First-principles data

[hybrid DFT (HSE06)] cubic ordered CsGe0.75Si0.25 [P-43n]: theoretical minimum direct band gap = 1.97 eV
[DFT (r2SCAN)] β-Y2Si2O7 [C2/m]: bulk modulus B = 148 GPa; vs expt.: Y2Si2O7 (γ, P21/c): bulk modulus 112 GPa (ceramic)
[r2SCAN+U] Tl2Ni2O7 [Imma], (001) surface, no spin (remark: may be polar): surface energy γ = 1.22 J m-2
[r2SCAN+rVV10] tetragonal ZnCN2(111) [P4_2/mmc]: surface energy γ = 0.62 J m-2
[DFT (r2SCAN)] Nb3W [Pmma], (201) surface: surface energy γ = 2.72 J m-2
[DFT (r2SCAN)] tetragonal KRh2As2 [I4/mmm]: formation energy = -0.71 eV per atom
[r2SCAN+rVV10] monoclinic InSbSe [Pm]: modulus of rigidity (G) = 11 GPa, tensile modulus = 28 GPa
[DFT (r2SCAN)] rhombohedral Si3Te2O12 [R-3]: formation energy = -2.00 eV per atom
[DFT (r2SCAN)] monoclinic CuB6Se2(010) [C2/c]: surface energy γ = 0.42 J m-2
[r2SCAN+U] orthorhombic LiTiO2 [Fddd]: cell volume per atom = 9.1 Å^3/atom
[DFT (r2SCAN)] chalcopyrite Ga0.5Al0.5As, temperature: 300: lattice contribution to the c-axis thermal conductivity at room temperature from Boltzmann transport theory at the r2SCAN level = 40.24 W/(m·K), r2SCAN gain in phonon thermal conductivity at room temperature with all elements monoisotopic = 1.4 %; vs expt.: Ga0.5Al0.5As (alloy, F-43m): thermal conductivity 11 W/(m K) (alloy)
[DFT (r2SCAN)] AlSi2ON3 [P21/m], (100) surface: surface energy γ = 1.82 J m-2
[DFT (r2SCAN)] rock-salt MgS [Fm-3m], temperature: 300: lattice thermal conductivity along the most conductive direction at room temperature (BTE, r2SCAN) = 17.01 W/(m·K), lattice contribution to the thermal conductivity at room temperature (directional average, single isotope per element, r2SCAN + BTE) = 17.92 W/(m·K), 4-phonon to total scattering rate ratio for heat-carrying modes (phonon BTE, r2SCAN, 300 K) = 21.0 %, phonon MFP at 50% of cumulative κ_L at room temperature from the Boltzmann transport equation with r2SCAN = 18.0 nm, lattice thermal conductivity along the a axis at room temperature from the Boltzmann transport equation with r2SCAN = 17.01 W/(m·K), BTE-calculated b-direction phonon thermal conductivity κ_ph at room temperature in r2SCAN = 17.01 W/(m·K)
[hybrid DFT (HSE06)] monoclinic AgCuGa2Te2Se2 [C2], temperature: 300: BTE-predicted c-direction phonon thermal conductivity κ_ph at room temperature in HSE06 = 2.09 W/(m·K)
[r2SCAN+rVV10] trigonal SnO(11-20) [P31c]: surface energy γ = 0.44 J m-2
[DFT (r2SCAN)] trigonal Ni3PdAs4 [P-3m1]: cell volume per atom = 14.9 Å^3/atom
[DFT (r2SCAN)] hexagonal Li4RhN2 [P6_3/mmc]: bulk modulus B = 75 GPa
[DFT (r2SCAN)] rhombohedral ordered Ba0.5Sr0.5O [R-3m]: formation energy = -2.85 eV per atom
[DFT (r2SCAN)] rhombohedral Ca2Y6SbSe7 [R-3m]: bulk modulus B = 71 GPa
[DFT (r2SCAN)] BiSn4PTe4 [I4/m]: modulus of rigidity (G) = 28 GPa, tensile modulus = 70 GPa
[DFT (r2SCAN)] trigonal PtB [P-3m1]: density = 14.73 g/cm3, E_compound − E_competing phases = 9 meV/atom, crystal binding energy relative to isolated atoms = 6.14 eV per atom, density of states at the Fermi level = 0.08 per eV per atom; vs expt.: PtB (P63/mmc): density 17.253 g/cm³ (X-ray)
[hybrid DFT (HSE06)] orthorhombic SrLaAl3O7 [Cmm2]: theoretical band gap = 6.10 eV
[r2SCAN+rVV10] triclinic (NOF2)(BF4) [P1]: bulk modulus B = 22 GPa
[DFT (r2SCAN)] orthorhombic GdMnNiCu3 [Amm2]: density = 8.54 g/cm3, E_compound − E_competing phases = 12 meV/atom, crystal binding energy relative to isolated atoms = 4.14 eV per atom, density of states at the Fermi level = 0.43 per eV per atom
[DFT (r2SCAN)] tetragonal Na4Li3Se(001) [P4/nmm]: surface energy γ = 0.20 J m-2
[r2SCAN+rVV10] hexagonal MoSe2(0001) [P6_3mc]: surface energy γ = 0.19 J m-2
[DFT (r2SCAN)] zircon-type CeSiO4, temperature: 300: lattice contribution to the c-axis thermal conductivity at room temperature from Boltzmann transport theory at the r2SCAN level = 12.97 W/(m·K)
[DD-r2SCANH with spin-orbit coupling] rhombohedral ordered K0.5Na0.5TaO3 [R3]: theoretical band gap = 4.37 eV
[r2SCAN+rVV10] NaInSb2 [P-421m], temperature: 300: lattice thermal conductivity along the most conductive direction at room temperature (BTE, r2SCAN) = 1.67 W/(m·K), lattice contribution to the thermal conductivity at room temperature (directional average, single isotope per element, r2SCAN + BTE) = 1.30 W/(m·K), 4-phonon to total scattering rate ratio for heat-carrying modes (phonon BTE, r2SCAN, 300 K) = 11.6 %, phonon MFP at 50% of cumulative κ_L at room temperature from the Boltzmann transport equation with r2SCAN = 28.2 nm, lattice thermal conductivity along the a axis at room temperature from the Boltzmann transport equation with r2SCAN = 1.67 W/(m·K), BTE-calculated b-direction phonon thermal conductivity κ_ph at room temperature in r2SCAN = 1.67 W/(m·K)
[r2SCAN+rVV10] rhombohedral ordered Ga0.2Al0.8As [R3m]: magnetic moment = 0.00 Bohr magnetons per atom
[DFT-PBEsol] C11b NbSi2: bulk modulus B = 183 GPa; vs expt.: NbSi2 (P6222): bulk modulus 191.5 GPa (single crystal, resonant ultrasound spectroscopy)
[r2SCAN+U+rVV10] TaV3O6 [R3]: formation energy = -2.65 eV per atom